{"compound": "Ag₃F₈", "space_group": "P2₁/c", "method": "GGA-PBEsol", "remark": "doubtful", "lattice constant a [angstrom]": 4.965, "expt.": "a = 5.047, b = 11.054 Å (synchrotron powder XRD, on the paper's own axes)"}